Calculated properties

Q: What does phonons alone in PBEsol, at 300 K give for CHf2Tl MAX phase?
A: The mean free path of electrons at 300 K is 18.8 nm.

Task: estimate the r2SCAN result for Cu [Fm-3m].
Answer: volume 11.4 Å³ per atom
As measured, it has a volume of 11.58 Å³/atom (diffraction).

Task: estimate the r2SCAN result for the monoclinic Al2LiN4Nb(100) surface [P21, No. 4].
Answer: surface energy 1.77 J/m²

Task: estimate the PBEsol result for hexagonal NZr [P63/mmc, No. 194].
Answer: formation energy -1.89 eV per atom
When NZr (Fm-3m) is measured, the formation enthalpy is -87 kcal/mol (298 K).

Q: What does Boltzmann equation in r2SCAN give for monoclinic CaO6Pt3 [C2/m, No. 12]?
A: The share of the lattice thermal conductivity that is tunnelling between modes at 300 K by the Boltzmann equation in r2SCAN is 1.00 %, the ratio of the best direction's lattice thermal conductivity to the worst's at 300 K by the Boltzmann equation in r2SCAN is 4.46, the lattice thermal conductivity in its worst direction at 300 K by the Boltzmann equation in r2SCAN is 6.19 W/(m K), the mean width of the phonons, as a share of their frequency, at 300 K by the Boltzmann equation in r2SCAN is 0.80 % and the mean lattice thermal conductivity at 300 K by the Boltzmann equation in r2SCAN is 18.96 W/(m K).

Task: estimate the r2SCAN result for hexagonal Ag3LaZn2 [P6/mmm, No. 191].
Answer: formation energy -0.23 eV per atom

Task: estimate the r2SCAN result for cubic CoGaV6 [F4132, No. 210] (remark: the magnetic order is undecided).
Answer: largest atomic moment 0.72 μB, magnetisation 0.00 T, size of the spin polarisation at Fermi level 0.00 % and lead of parallel spins over the best other order -2 meV per magnetic atom

Task: estimate the r2SCAN result for Zr5Fe24 [I-43m].
Answer: density 7.57 g/cm³, energy above competing phases 106 meV/atom, cohesive energy 4.85 eV/atom and states at Fermi level 0.47 per eV per atom

Q: What does r2SCAN give for rhombohedral Ba2O32Ta15 [R-3, No. 148]?
A: The bulk modulus is 146 GPa.

Q: What does PBEsol give for LiRu7Rh4 [P3m1]?
A: The bulk modulus is 246 GPa.

Task: estimate the r2SCAN result for the orthorhombic Mg2Os4Si5(101) surface [Ibam, No. 72] (remark: perhaps lowered by a distortion).
Answer: surface energy 0.99 J/m²

Q: What does HSE06+D3 give for trigonal AlF6NOZn [P3, No. 143]?
A: The computed least direct gap is 5.08 eV, the density is 2.97 g/cm³ and the energy above competing phases is 28 meV/atom.

Q: What does Boltzmann equation in the hybrid HSE06 give for orthorhombic NiO2Pd [Pmmm, No. 47] (temperature: 300)?
A: The mean lattice thermal conductivity in HSE06 at 300 K is 122.4 W/(m K), the lattice thermal conductivity in its worst direction at 300 K by the Boltzmann equation in HSE06 is 104.48 W/(m K), the ratio of the best direction's lattice thermal conductivity to the worst's at 300 K by the Boltzmann equation in HSE06 is 1.27, the mean width of the phonons, as a share of their frequency, at 300 K by the Boltzmann equation in HSE06 is 0.37 % and the share of the lattice thermal conductivity that is tunnelling between modes at 300 K by the Boltzmann equation in HSE06 is 0.05 %.

Q: What does r2SCAN give for cristobalite-like BO4P?
A: The density is 2.78 g/cm³ and the energy above competing phases is -186 meV/atom.
When it is measured, the density is 2.807 g/cm³ (tetragonal, X-ray density, hydrothermally grown).

Q: What does LDA give for tetragonal Pd7Zn3 [P4/mmm, No. 123]?
A: The magnetic moment is 0.00 μB per atom.

Q: What does r2SCAN give for Bi2O2(SO4) [C2/c]?
A: The density is 7.69 g/cm³, the energy above competing phases is -46 meV/atom and the cohesive energy is 4.18 eV/atom.

Q: What does r2SCAN+rVV10 give for rhombohedral SbSn2 [R-3m, No. 166]?
A: The formation energy is 0.02 eV per atom.

Q: What does r2SCAN give for tetragonal HMo2V2 [P-4m2, No. 115]?
A: The density is 8.11 g/cm³ and the states at Fermi level is 0.396 per eV per atom.

Q: What does r2SCAN+rVV10 give for triclinic (PH4)Cl·3HF [P1, No. 1]?
A: The volume is 11.0 Å³ per atom.

Task: estimate the HSE06 result for Li2Sr4Ca7Si4S14 [P-3m1].
Answer: computed least direct gap 1.43 eV and computed band gap with spin-orbit coupling 1.41 eV

Task: estimate the PBEsol result for monoclinic GaLiO6SiTi [Cm, No. 8].
Answer: volume 9.3 Å³ per atom

Q: What does r2SCAN, averaged at 300 K, over all directions give for orthorhombic Hf3O8Sn [Immm, No. 71]?
A: The mean hole mass is 1.96 mₑ.

Task: estimate the r2SCAN+rVV10 result for monoclinic Cs2P3Rb3Sn [P21/c, No. 14].
Answer: volume 34.8 Å³ per atom

Q: What does r2SCAN give for orthorhombic DyGaSn [Cmcm, No. 63] (remark: 4f levels left out)?
A: The computed band gap is 0.00 eV.